When magnesium gallate (Cmce) is calculated with vdW-DF2, the volume is 12 Å³ per atom.
When hexagonal zinc sulphide is calculated with CHGNet 0.3.0 (machine-learned potential), the volume is 20 Å³ per atom. Experimentally, ZnS (P63mc) has a volume of 19.81 Å³/atom (diffraction).